When SnSiO4 (space group Cmmm) (+0.5% biaxial strain in the (010) plane) is calculated with GW (G0W0@LDA), the calculated VBM–CBM gap is 4.12 eV.

We ran HSE06@PBE on a two-dimensional (2D) nanosheet of GeS (in-plane uniaxial ε = +0.8%, ⊥ shortest lattice translation) and found that its calculated VBM–CBM gap is 1.86 eV.

When Sc4InN5 (space group R-3m, no. 166) (biaxially strained by +1.6% in the (0001) plane) is calculated with r2SCAN+rVV10, the calculated VBM–CBM gap is 0.89 eV.

We ran revPBE on HgRuP2 (space group R3m, no. 160) and found that its calculated VBM–CBM gap is 0.00 eV.

When TaGaP (space group P-62m, no. 189) is calculated with PBE, the calculated VBM–CBM gap is 0.00 eV.

We ran LDA on W3Al (space group Immm, no. 71) and found that its calculated VBM–CBM gap is 0.00 eV.

When CaTiSiO5 (space group C2/c, no. 15) is calculated with r2SCAN, the calculated VBM–CBM gap is 3.46 eV.

When Cd3Hg3Be5ZnS12 (space group P31m, no. 157) (under biaxial strain of -4.5% in the (0001) plane, other dimensions fixed) is calculated with HSE06@PBE, the calculated VBM–CBM gap is 1.62 eV.

When cubic RbPbI3 (space group Pm-3m) is calculated with GW (G0W0@PBE), the calculated VBM–CBM gap is 1.93 eV.

We ran BLYP on Sr2HfNbO6 (space group P4/mmm, no. 123) (pressure: 5 GPa) and found that its calculated VBM–CBM gap is 0.00 eV.

When AgH4GaO4 (space group P2/m, no. 10) (pressure: 2 GPa) is calculated with HSE06@PBE, the calculated VBM–CBM gap is 2.70 eV.

When InGa2P3 (space group I-4m2, no. 119) (-1.2% uniaxial deformation along [100]) is calculated with rVV10, the calculated VBM–CBM gap is 0.98 eV.

We ran GW (G0W0@PBE) on BaS2 (space group I4/mmm, no. 139) and found that its calculated VBM–CBM gap is 2.63 eV. Measurements on BaS2 (C2/c) find an optical gap of 2.7 eV (give or take 0.1, taken as an indirect gap, at room temperature, from a Tauc plot of transmittance, on a polycrystalline film).

When beta-Sn3N4 (space group P63/m) is calculated with PBE0@PBE, the calculated VBM–CBM gap is 1.99 eV. When Sn3N4 (Fd-3m) is measured, the band gap is 1.6 eV (powder, soft X-ray absorption and emission spectroscopy).

We ran optB88-vdW on Ti2AlN3 (space group P63mc) and found that its calculated VBM–CBM gap is 0.00 eV.

When stishovite (SiO2) (space group P4_2/mnm, no. 136) is calculated with GW (G0W0@PBE), the calculated VBM–CBM gap is 8.22 eV. Measurements on it find an optical gap of 8.75 eV (single crystal, 290 K, optical absorption threshold).

We ran PBE on Te3MoO12 (space group R-3, no. 148) (biaxially strained by +1% in the (0001) plane) and found that its calculated VBM–CBM gap is 1.56 eV.

When Ge5Sn (space group P-62m, no. 189) is calculated with HSE06, the calculated VBM–CBM gap is 0.00 eV.

When CdMgV2O7 (space group C2, no. 5) is calculated with r2SCAN, the calculated VBM–CBM gap is 3.05 eV.

When B2 RhAl (space group Pm-3m, no. 221) is calculated with AM05, the calculated VBM–CBM gap is 0.00 eV.

We ran rSCAN on CaBrCl (space group P2/m, no. 10) (biaxially strained by -1.2% in the (001) plane) and found that its calculated VBM–CBM gap is 5.37 eV.

We ran PBEsol on Li2TaNbO6 (space group R3, no. 146) and found that its calculated VBM–CBM gap is 4.13 eV.

We ran PBEsol on SrInCrO4 (space group I4mm) (remark: not the ground state) and found that its calculated VBM–CBM gap is 0.00 eV.

When HfZrTiN3 (space group Imm2, no. 44) (-1.6% uniaxial deformation along [100]) is calculated with PBEsol, the calculated VBM–CBM gap is 0.00 eV.